{"formula": "CrReB", "sg": "Ima2", "xc": "DFT (r2SCAN)", "largest atomic magnetic moment [μ_B]": 0.97, "volume magnetization μ0M [T]": 0.00, "abs((N_↑ − N_↓)/(N_↑ + N_↓)) at EF [%]": 0.0, "energy advantage of parallel spin alignment over the best alternative arrangement [meV per magnetic atom]": -7}
{"formula": "CsKPd2F6", "sg": "Fm-3m", "xc": "r2SCAN+rVV10", "largest atomic magnetic moment [μ_B]": 1.22, "volume magnetization μ0M [T]": 0.00, "energy advantage of parallel spin alignment over the best alternative arrangement [meV per magnetic atom]": -382}
{"formula": "Li3CrH2O2", "sg": "I4/mmm", "xc": "PBE0", "largest atomic magnetic moment [μ_B]": 2.20, "volume magnetization μ0M [T]": 0.00, "energy advantage of parallel spin alignment over the best alternative arrangement [meV per magnetic atom]": -125}
{"formula": "EuGa2H8", "sg": "P-1", "xc": "DFT (r2SCAN)", "largest atomic magnetic moment [μ_B]": 6.73, "volume magnetization μ0M [T]": 0.66, "energy advantage of parallel spin alignment over the best alternative arrangement [meV per magnetic atom]": 2}
{"formula": "Ag3V2F14", "sg": "C2/m", "xc": "r2SCAN+U", "remark": "the magnetic order is undecided", "largest atomic magnetic moment [μ_B]": 0.33, "volume magnetization μ0M [T]": 0.03, "abs((N_↑ − N_↓)/(N_↑ + N_↓)) at EF [%]": 99, "energy advantage of parallel spin alignment over the best alternative arrangement [meV per magnetic atom]": 1}
{"formula": "Mg7Ni2O10", "sg": "P4/mmm", "xc": "DFT (r2SCAN)", "largest atomic magnetic moment [μ_B]": 1.76, "volume magnetization μ0M [T]": 0.00, "energy advantage of parallel spin alignment over the best alternative arrangement [meV per magnetic atom]": -178}
{"formula": "SrAcCo2O6", "sg": "P4/mmm", "xc": "DFT (r2SCAN)", "largest atomic magnetic moment [μ_B]": 2.60, "volume magnetization μ0M [T]": 0.52, "abs((N_↑ − N_↓)/(N_↑ + N_↓)) at EF [%]": 46, "energy advantage of parallel spin alignment over the best alternative arrangement [meV per magnetic atom]": 8}
{"formula": "ZnFeTiO4", "sg": "Imma", "xc": "r2SCAN+U", "largest atomic magnetic moment [μ_B]": 3.44, "volume magnetization μ0M [T]": 0.00, "energy advantage of parallel spin alignment over the best alternative arrangement [meV per magnetic atom]": -17}
{"formula": "BaMo2O4", "sg": "P2/c", "xc": "r2SCAN+U", "largest atomic magnetic moment [μ_B]": 1.74, "volume magnetization μ0M [T]": 0.00}
{"formula": "ZrFe2Si2", "sg": "I4/mmm", "xc": "DFT (r2SCAN)", "largest atomic magnetic moment [μ_B]": 2.56, "volume magnetization μ0M [T]": 0.00, "abs((N_↑ − N_↓)/(N_↑ + N_↓)) at EF [%]": 0.0, "energy advantage of parallel spin alignment over the best alternative arrangement [meV per magnetic atom]": -14}
{"formula": "LuFeO3", "sg": "Cmcm", "xc": "r2SCANh", "largest atomic magnetic moment [μ_B]": 3.93, "volume magnetization μ0M [T]": 0.00, "energy advantage of parallel spin alignment over the best alternative arrangement [meV per magnetic atom]": -55, "observed": "LuFeO3 (P63cm): ordered moment = 2.84 μB (for Fe, at 6 K, by neutron diffraction, on a bulk sol-gel sample); LuFeO3 (Pnma): saturation magnetisation = 0.01189 T (weak ferromagnetism of canted antiferromagnet)"}
{"formula": "Cr3(BO3)2", "sg": "C2/m", "xc": "r2SCAN+U", "largest atomic magnetic moment [μ_B]": 2.93, "volume magnetization μ0M [T]": 0.00, "energy advantage of parallel spin alignment over the best alternative arrangement [meV per magnetic atom]": -167}
{"formula": "MnFeS2", "sg": "Pccm", "xc": "DFT (PBEsol)", "remark": "the magnetic order is undecided", "largest atomic magnetic moment [μ_B]": 0.80, "volume magnetization μ0M [T]": 0.13, "abs((N_↑ − N_↓)/(N_↑ + N_↓)) at EF [%]": 53, "energy advantage of parallel spin alignment over the best alternative arrangement [meV per magnetic atom]": 0.0}
{"formula": "Mg4NiS5", "sg": "R-3m", "xc": "DFT (r2SCAN)", "remark": "the magnetic order is undecided", "largest atomic magnetic moment [μ_B]": 1.48, "volume magnetization μ0M [T]": 0.14, "energy advantage of parallel spin alignment over the best alternative arrangement [meV per magnetic atom]": 0.0}
{"formula": "LiMnAs", "sg": "C2", "xc": "DFT (r2SCAN)", "largest atomic magnetic moment [μ_B]": 3.76, "volume magnetization μ0M [T]": 0.00, "abs((N_↑ − N_↓)/(N_↑ + N_↓)) at EF [%]": 0.0, "energy advantage of parallel spin alignment over the best alternative arrangement [meV per magnetic atom]": -15, "observed": "LiMnAs (P4/nmm): ordered moment = 3.72 μB (for Mn, at 1.6 K, by neutron diffraction, on a powder)"}
{"formula": "YPdBr6", "sg": "P-1", "xc": "r2SCAN+rVV10", "largest atomic magnetic moment [μ_B]": 0.50, "volume magnetization μ0M [T]": 0.00, "energy advantage of parallel spin alignment over the best alternative arrangement [meV per magnetic atom]": -5}